Computed values

Compound	Space group	Case	Theory	Remark	Result	experiment
TeMoO₆	Cmmm, no. 65	-	PET-MAD-S 1.6 (machine-learned potential)	-	V/N 14.7 Å^3/atom	-
CdBaPF	P4/nmm, no. 129	+3% (001) biaxial strain	DFT (LDA)	doubtful	orientationally averaged electronic relative permittivity ε_r,∞ 7.944; zero-frequency electronic refractive index (directional average) 2.819	-
Sn₅Cu₆	C2/c, no. 15	-	DFT (PBEsol)	-	V/N 17.4 Å^3/atom	volume 17.78 Å³/atom (diffraction)
FeCo	P6̄m2, no. 187	-	DFT (PBEsol)	doubtful	heat of formation 0.08 eV per atom	-